Simulation summary

Hf2S2SeTe, 2D form, strained +2.4% along both in-plane axes
functional: DFT (r2SCAN)
theoretical band gap: 0.50 eV

Al2PtCo (P4/mmm), +1% equibiaxial strain in (001)
functional: CHGNet 0.3.0 (machine-learned potential)
energy relative to the unstrained cell: 1.191 meV/atom
mean in-plane stress, positive in tension: 1.389 GPa

wurtzite indium phosphide, +2.4% strain applied along the [0001] axis
functional: DFT (PBEsol)
mean transverse strain: -0.510 %

gamma-lithium phosphate, -1% equibiaxial strain in (001)
functional: HSE06@PBE
theoretical band gap: 7.83 eV
expt.: unstrained Li3PO4 (Pnma): optical gap 8.37 eV (single crystal, 78 K, optical absorption edge at K = 100 cm-1)